First-principles data

r2SCAN predicts that orthorhombic W₂CrCu₃ intermetallic (space group Pma2) has a formation energy per atom of 0.09 eV atom⁻¹.
r2SCAN+rVV10 predicts that Y2NiSnSe6 (space group P1) has a cell volume per atom of 25.7 Å³/atom.
r2SCAN+rVV10 gives tetragonal AsKMn₂Te (space group I4mm) a max. atomic moment of 4.02 Bohr magnetons, a magnetic polarization J of 0.00 T and an E(lowest non-FM order) − E(FM) of -398 meV per magnetic atom.
r2SCAN+U+rVV10 predicts that cubic manganese fluoride MnF₂ (space group Pa-3) has a B0 of 109 GPa. In the lab, MnF2 (P42/mnm) shows a bulk modulus of 88 GPa.
r2SCAN+rVV10 gives monoclinic zinc ruthenium fluoride ZnRuF₇ (space group C2/c) a formation energy per atom of -2.14 eV atom⁻¹.
r2SCAN+U predicts that Y2NiF8 (space group C2/m) has a formation energy per atom of -3.85 eV atom⁻¹.
r2SCAN+rVV10 gives hexagonal STeTh₂ (space group P6₃/mmc) a formation energy per atom of -1.64 eV atom⁻¹.
the RPA on formation and cohesion (on r2SCAN's orbitals) gives triclinic CoFeLiMg₂S₅ (space group P1) (remark: from ferromagnetic hcp Co) a formation energy in the random phase approximation of -1.09 eV atom⁻¹.
HSE06 gives orthorhombic lead indium sulfide PbIn₂S₄ (space group Pnma) a calculated smallest direct band-gap energy Eg,dir of 2.43 eV.
r2SCAN+DMFT at 600 K with a fixed double counting gives trigonal nickel molybdenum nitride Ni₄Mo₁₁N₁₆ (space group P3m1) (double counting: fixed, bands: r2scan, kelvin: 600) a smaller of the magnetic-ion shares of the valence and conduction band edge states in DMFT, taken as 0 when no gap exists or a wide band sets it of 0.00 %.
r2SCAN predicts that trigonal cobalt indium silicide Co₂In₂Si₃ (space group P-3m1) has a signed distance to the hull of all other phases (positive above) of 58 meV per atom and a total density of states (TDOS) at EF of 0.31 per eV per atom.
r2SCAN gives orthorhombic molybdenum germanide MoGe₂ (space group Fddd) a total magnetic moment per atom of 0.00 Bohr magnetons per atom.
HSE06, with r2SCAN's spin-orbit correction predicts that Li2Mg4BiSbTe2 (space group Cm) (light: sun, lifetime: 1, gap: HSE06, bands: semilocal) has a calculated band gap Eg in the photovoltaic cell of 1.51 eV.
r2SCAN+rVV10 gives rhombohedral strontium germanide Sr₃Ge₁₀ (space group R-3m) a formation energy per atom of -0.39 eV atom⁻¹.
r2SCAN+U gives monoclinic copper aluminum chromium oxide CuAlCrO₄ (space group C2/c) a signed distance to the hull of all other phases (positive above) of 22 meV per atom.
r2SCAN predicts that orthorhombic silver indium germanide Ag₂InGe (space group Cmmm) has a formation energy per atom of 0.12 eV atom⁻¹.